carbon dioxide (CO2) (Cmce), at 1 gigapascals / optB86b-vdW / volume: 13 Å³/atom [experiment: CO2 (Pa-3) at ambient pressure: volume = 14.82 Å³/atom (150 K, diffraction)]
MnLi2SiTe4 (I-42m), on the lattice of MgLi2SiTe4 / TASK / magnetic moment: 0.6 μB/atom
β-brass (CuZn) / GGA-PBEsol / elastic constant C44: 97.71 GPa / Poisson's ratio (Hill average): 0.371 [experiment: C44 = 82.4 GPa (single crystal), Poisson's ratio = 0.356 (298 K, adiabatic, Hill average of single-crystal elastic constants, ultrasonic)]
Sr2HfBiO6 (P21/c) / MS1 / reflectance at 589 nm: 23.98 % / refractive index at 589 nm: 2.644 / extinction coefficient at 589 nm: 0.795 / refractive index at 193 nm: 2.512 / extinction coefficient at 193 nm: 1.133
TiPdNi2Ge2 (P4mm) / HSE / elastic constant C13: 120.7 GPa / elastic constant C33: 262.1 GPa / elastic constant C44: 32.10 GPa / largest spin moment on one atom: 0.769 μB / Poisson's ratio (Hill average): 0.353 / longitudinal speed of sound in a polycrystal: 5.181 km/s
CrRh6Pt (P4/mmm) / SevenNet-l3i5 (machine-learned potential) / volume: 14 Å³/atom
Zr2CoNiSb2 (P-4m2) / r²SCAN / density: 7.994 g/cm³ / mean distance to the nearest neighbour: 2.626 Å / lattice constant a: 4.307 Å / lattice constant c: 6.088 Å / mean distance from the Sb site to its 4 nearest neighbours: 2.637 Å
Mo2Ir (Cmcm) / GGA-PBEsol / formation energy: -0.1 eV/atom
ScNaSnS4 (Imma) / r²SCAN / volume: 23 Å³/atom
C4H8N10O8 (P-1), (010)-plane biaxial strain: +1.6%, cell clamped out of plane / r²SCAN+D3(BJ) (remark: doubtful) / hole mass (harmonic mean over directions): 8.347 m_e
BeCu4S5 (R3m) / r²SCAN / volume: 17 Å³/atom
Zr3TaC2N2 (R-3m) / GGA-PBEsol / volume: 12 Å³/atom
Pu2Ni (P-62m) / GGA-PBEsol (remark: not the ground state) / volume: 20 Å³/atom
Cu2ZnGeTe3Se (Amm2), Cm order with 42% unlike pairs / HSE (remark: doubtful: it includes the strain energy of another functional's geometry) / energy relative to the Cm order with 50% unlike pairs: 7.890 meV/atom
V2Cu3Ni3 (Pmmm), +3.6% strain applied along the [010] axis / TASK / calculated band gap: 0.0 eV
Na2PtS2 (Immm), +1.6% uniaxial strain along [010] / DD-r²SCANH / calculated smallest direct gap: 2.888 eV